First-principles data

Sr2SnTiO6 (strontium tin titanium oxide) (space group Pmm2, No. 25) / HSE / calculated bandgap: 3.72 eV
Hf2Nb3SiCN3 (space group Imm2, No. 44) / GGA-PBE / density of states within about 0.2 eV of the Fermi energy: 0.498 states/eV per atom
Sn5Ge11 (tin germanide) (space group Pmm2, No. 25) / r²SCAN / density of states within about 0.4 eV of the Fermi energy: 0.041 states/eV per atom
BiCuSeO (space group P4/nmm, No. 129), at 5 GPa / PET-OMat-S (machine-learned potential) / volume: 16.7 A^3/atom
Bi5SbSe4Te5 (space group Cm, No. 8) / HSE06@PBE / calculated bandgap: 0.27 eV
Sc3Al2N5 (space group Immm), -1% biaxial strain in the (001) plane / PET-OMat-S (machine-learned potential) / strain-induced change in total energy: 3.207 meV/atom / ⟨σ_∥⟩ (tension positive): -4.983 GPa
ScFe2Ge2 (scandium iron germanide) (space group Pbcm, No. 57) / GGA-PBE / magnetic moment per atom: 0.00 μ_B/atom
IrCo2 intermetallic (space group C2/c, No. 15) / GGA-PBE (remark: doubtful) / density of states within about 0.2 eV of the Fermi energy: 1.320 states/eV per atom
Ba2ZrSnO6 (barium zirconium tin oxide) (space group P4/mmm, No. 123) / SevenNet-0 (machine-learned potential) (remark: without LO-TO splitting) / highest Γ-point phonon frequency: 708 cm⁻¹
LiH (space group Fm-3m), -1% biaxial strain in the (001) plane / MACE-MPA-0 (machine-learned potential) / strain-induced change in total energy: 0.499 meV/atom / ⟨σ_∥⟩ (tension positive): -1.036 GPa
NaCuS (sodium copper sulfide) (space group P4/nmm, No. 129), (001) biaxial strain, ε = +3% / LDA / electron effective mass m*: 0.11 m0
InB3N4 (space group Imm2, No. 44) / vdW-DF-C09 (remark: doubtful: the gap is so narrow that the bands may be crossed or inverted) / calculated lowest direct band-gap energy E_dir: 0.675 eV
Cu2InGaSe4 (copper indium gallium selenide) (space group I-4, No. 82), (100) biaxial strain, ε = +1.5% / CHGNet 0.3.0 (machine-learned potential) / strain-induced change in total energy: 0.743 meV/atom / ⟨σ_∥⟩ (tension positive): 0.349 GPa
MoZr2TiSi8 (molybdenum zirconium titanium silicide) (space group Amm2, No. 38) / LAK (remark: doubtful: it includes the strain energy of another functional's geometry) / E_f: -0.35 eV/atom
Co2Si (cobalt silicide) (space group P63/mmc, No. 194) / GFN1-xTB (tight binding) / volume: 10.9 A^3/atom; vs experiment: Co2Si (Pnma): volume = 10.89 Å³/atom (diffraction)
Al5BN6 (space group P3m1) / SevenNet-0 (machine-learned potential) / volume: 9.9 A^3/atom
Ti2TaAlC2 (titanium tantalum aluminum carbide) (space group P63/mmc, No. 194), (0001) biaxial strain, ε = -2.4% / GGA-PBEsol / a-axis lattice constant: 3.015 Å / lattice parameter c: 18.82 Å / density: 7.346 g/cm3 / average nearest-neighbor distance ⟨d_NN⟩: 2.213 Å / shortest C nearest-neighbour distance: 2.057 Å / distance from carbon to the furthest atom in its first coordination sphere: 2.207 Å
Ti3WSi8 (titanium tungsten silicide) (space group Amm2, No. 38) / PET-OMAD-S (machine-learned potential) / volume: 13.8 A^3/atom
Zn2GaAl3O8 (zinc gallium aluminum oxide) (space group Cm, No. 8), (001) biaxial strain, ε = +0.75% / GGA-PBE / calculated bandgap: 2.12 eV
Ni2CoSn intermetallic (space group F-43m, No. 216) / MACE-MPA-0 (machine-learned potential) (remark: not the ground state) / E_f: -0.03 eV/atom
Na3Ag2F5 (sodium silver fluoride) (space group Immm, No. 71), -2% [001] uniaxial strain / GGA-PBE / strain-induced change in total energy: 0.936 meV/atom / uniaxial stress (tension positive): -0.927 GPa
Sr2HfSnO6 (strontium hafnium tin oxide) (space group I4/m, No. 87) / GGA-PBEsol / lowest ω_opt(Γ) (< 0 if imaginary): -72.18 cm⁻¹ / average ε_∞: 4.264 / static refractive index n(0) averaged over directions: 2.065 / n_e − n_o: 0.031
WTiO4 (tungsten titanium oxide) (space group Cmmm, No. 65), (010) biaxial strain, ε = -2% / GGA-PBE / a-axis lattice constant: 6.551 Å / lattice parameter b: 6.982 Å / lattice parameter c: 2.818 Å / density: 7.620 g/cm3 / average nearest-neighbor distance ⟨d_NN⟩: 1.968 Å / shortest W nearest-neighbour distance: 1.938 Å
ZrTi9Ge6 (zirconium titanium germanide) (space group Amm2, No. 38), (010) biaxial strain, ε = +1.6% / GGA-PBEsol / a-axis lattice constant: 5.261 Å / lattice parameter b: 13.12 Å / lattice parameter c: 7.579 Å / density: 6.079 g/cm3 / average nearest-neighbor distance ⟨d_NN⟩: 2.602 Å / shortest Zr nearest-neighbour distance: 2.651 Å
Li6CdCl8 (lithium cadmium chloride) (space group Fm-3m, No. 225) / PBE0 / calculated bandgap: 6.50 eV
Zn2SiO4 phase II, (001) biaxial strain, ε = +0.75% / r²SCAN / strain-induced change in total energy: 0.501 meV/atom / ⟨σ_∥⟩ (tension positive): 1.065 GPa
YLaAl2O6 (yttrium lanthanum aluminum oxide) (space group P21/c, No. 14) / r²SCAN / average nearest-neighbor distance at the 4-coordinate La site: 2.378 Å
PtSe2 (platinum selenide) (space group P-3m1, No. 164), at the lattice parameters of PtS2 / vdW-DF-cx / density of states within about 0.2 eV of the Fermi energy: 0.286 states/eV per atom
YAlN2 (yttrium aluminum nitride) (space group P-6m2, No. 187) / HSE06@PBE / calculated lowest direct band-gap energy E_dir: 1.517 eV
Pt (space group Fm-3m) / LAK / volume: 16.1 A^3/atom; vs experiment: volume = 15.09 Å³/atom (diffraction)
BiSb3Te6 (space group R3m), -0.75% biaxial strain in the (0001) plane / LDA (remark: doubtful: the gap is so narrow that the bands may be crossed or inverted) / calculated bandgap: 0.02 eV; vs experiment: unstrained BiSb3Te6 (alloy, R-3m): band gap = 0.17 eV (FTIR absorption edge)
Ag2InGaS4 (silver indium gallium sulfide) (space group I-4, No. 82), at 1 GPa / PET-OMAD-S (machine-learned potential) / volume: 22.1 A^3/atom